Simulation summary

Crystal & Space group & System & expt. & Method & Remark & Formation energy [eV/atom] \\
\hline
ZrMoTe4 & P2/m & - & - & LDA & doubtful: it includes the strain energy of another functional's geometry & -0.41 \\
hexagonal NaGaSe$_{2}$ & #187 & - & - & revPBE+D3(BJ) & doubtful: the cell isn't fully relaxed & -0.25 \\
monoclinic PbCdS$_{2}$ & #8 & - & - & PBEsol & - & -0.53 \\
rhombohedral Mg$_{3}$Zn$_{4}$O$_{7}$ & #160 & R3m atomic arrangement with 43% mixed pairs & - & PBEsol & doubtful: it includes the strain energy of another functional's geometry & -1.90 \\
monoclinic Ta$_{2}$Nb$_{3}$P$_{5}$ & #12 & - & - & PBEsol & - & -0.63 \\
monoclinic Ge$_{4}$C & #12 & - & - & PBE & - & 0.37 \\
tetragonal CeO$_{2}$ (ceria) & #136 & - & CeO2 (Fm-3m): formation enthalpy -1090 kJ/mol (thermochemical measurement) & LDA & - & -3.62 \\
rhombohedral TiHfSiN & #160 & - & - & PET-MAD-S 1.6 (machine-learned potential) & - & -1.17 \\
trigonal Nb$_{3}$Mo$_{3}$CN$_{5}$ & #156 & - & - & MACE-MPA-0 (machine-learned potential) & doubtful: it relaxed to a cell whose proportions differ from the given one's by over 8% & -0.52 \\
YAlN2 & P3m1 & - & - & PET-OMat-S (machine-learned potential) & - & -1.30 \\
trigonal ZrSiC$_{2}$ & #156 & - & - & PET-OMAD-S (machine-learned potential) & - & -0.05 \\
PrCo2Zn2 & Cmcm & - & - & PBE & - & -0.06 \\
monoclinic TaSbO$_{5}$ & #6 & - & - & PBE & - & -2.03 \\
rhombohedral MgSnP$_{2}$ & #160 & - & - & r2SCAN & - & -0.33 \\
orthorhombic InGa$_{2}$Sb$_{3}$ & #20 & - & - & PBEsol & - & -0.10 \\
orthorhombic PdAg$_{5}$Sn$_{2}$ & #25 & - & - & PBE & - & -0.10 \\
tetragonal WHfS$_{4}$ & #82 & - & - & PBEsol & - & -0.70 \\
orthorhombic SrGa$_{2}$In$_{2}$ & #44 & - & - & PBE & - & -0.31 \\
trigonal SnGe & #156 & - & - & r2SCAN & - & 0.09 \\
orthorhombic PtAu & #74 & - & - & PBE & doubtful: it includes the strain energy of another functional's geometry & 0.07 \\
rhombohedral Mn$_{2}$SSe & #166 & FM ordering & - & RPBE & doubtful: it includes the strain energy of another functional's geometry & -0.44 \\
Bi2Te3 & - & sheet & - & PBE+D4 & - & -0.14 \\
monoclinic CuPdCo$_{4}$Pt$_{2}$ & #10 & - & - & MACE-MPA-0 (machine-learned potential) & - & 0.04 \\
monoclinic GaInO$_{3}$ & #8 & - & - & PBE & - & -1.59 \\